First-principles data

As measured, unstrained GaSb (sphalerite, F-43m) has a density of 5.619 g/cm³.
Q: What does r²SCAN give for GaSb (No. 205) (-1.6% (111) biaxial strain)?
A: The unit cell dimension a is 7.456 Å, the crystallographic density Dx is 6.140 g/cm³, the average nearest-neighbor distance is 2.622 Å, the shortest Ga–X distance (X in the first shell) is 2.620 Å, the d_max from Ga to its first coordination shell is 2.698 Å and the strain perpendicular to the (111) plane is 0.889 %.

Experimentally, C2H5Cl (P21/c) has a = 5.282, b = 9.815 Å (single crystal, 100 K, single-crystal X-ray diffraction, on the paper's own axes).
Q: What does r²SCAN+D3(BJ) give for C2H5Cl (No. 14)?
A: The unit cell dimension a is 5.241 Å, the b-axis lattice constant is 9.599 Å, the lattice constant c is 7.698 Å, the crystallographic density Dx is 1.316 g/cm³, the average nearest-neighbor distance is 1.179 Å and the angle β between the conventional lattice vectors a and c is 122.8 deg.

Task: estimate the HSE result for CoAl2SO8 (No. 65) (-1.6% (001) biaxial strain).
Answer: unit cell dimension a 5.770 Å, b-axis lattice constant 6.130 Å, lattice constant c 5.520 Å, crystallographic density Dx 4.643 g/cm³, average nearest-neighbor distance 1.700 Å and shortest Al–X distance (X in the first shell) 1.800 Å

Task: estimate the GGA-PBEsol result for Pb2SnSTeSe (No. 8).
Answer: unit cell dimension a 22.34 Å, b-axis lattice constant 4.308 Å, lattice constant c 7.520 Å, crystallographic density Dx 7.513 g/cm³, average nearest-neighbor distance 2.946 Å and angle β between the conventional lattice vectors a and c 109.5 deg

Task: estimate the GGA-PBEsol result for FePd4Ni4 (No. 12) (-2% (100) biaxial strain).
Answer: unit cell dimension a 8.250 Å, b-axis lattice constant 3.657 Å, lattice constant c 7.612 Å, crystallographic density Dx 10.80 g/cm³, average nearest-neighbor distance 2.503 Å and shortest Fe–X distance (X in the first shell) 2.526 Å

As measured, CdTiO3 (ilmenite, R-3) at ambient pressure has a = 5.248, c = 14.906 Å (low-temperature form) and a density of 5.8 g/cm³.
Q: What does r²SCAN give for ilmenite CdTiO3 (R-3) (at 6 GPa)?
A: The unit cell dimension a is 5.219 Å, the lattice constant c is 14.66 Å, the crystallographic density Dx is 6.002 g/cm³, the average nearest-neighbor distance is 1.943 Å, the shortest Cd–X distance (X in the first shell) is 2.200 Å and the d_max from Cd to its first coordination shell is 2.389 Å.

Task: estimate the r²SCAN result for AgGe2Te3 (No. 15).
Answer: unit cell dimension a 7.236 Å, b-axis lattice constant 12.49 Å, lattice constant c 7.222 Å, crystallographic density Dx 6.873 g/cm³, average nearest-neighbor distance 2.900 Å and angle β between the conventional lattice vectors a and c 109.7 deg

Task: estimate the r²SCAN+rVV10 result for CaSnCl4 (No. 12).
Answer: unit cell dimension a 13.43 Å, b-axis lattice constant 4.131 Å, lattice constant c 7.264 Å, crystallographic density Dx 2.923 g/cm³, average nearest-neighbor distance 2.761 Å and angle β between the conventional lattice vectors a and c 122.1 deg

Q: What does GGA-PBEsol give for TaFe2B4 (No. 71)?
A: The unit cell dimension a is 2.986 Å, the b-axis lattice constant is 3.142 Å, the lattice constant c is 12.50 Å, the crystallographic density Dx is 9.512 g/cm³ and the average nearest-neighbor distance is 1.932 Å.

Q: What does HSE give for Pb3Cl4Br2 (No. 164)?
A: The unit cell dimension a is 5.012 Å, the lattice constant c is 12.61 Å, the crystallographic density Dx is 5.591 g/cm³ and the average nearest-neighbor distance is 3.022 Å.

Task: estimate the GGA-PBEsol result for La2FeIr4Ge3 (No. 115) (remark: not the ground state).
Answer: unit cell dimension a 4.193 Å, lattice constant c 10.26 Å, crystallographic density Dx 12.16 g/cm³ and average nearest-neighbor distance 2.617 Å

When C4H20Cl6Ir2O6 (P-1) is measured, a = 7.144, b = 7.488, c = 8.636 Å (single crystal, 100 K, single-crystal X-ray diffraction, on the paper's own axes).
Task: estimate the HSE06+D3 result for C4H20Cl6Ir2O6 (No. 2).
Answer: unit cell dimension a 7.134 Å, b-axis lattice constant 7.416 Å, lattice constant c 8.592 Å, crystallographic density Dx 3.000 g/cm³, average nearest-neighbor distance 1.286 Å and shortest Ir–X distance (X in the first shell) 2.056 Å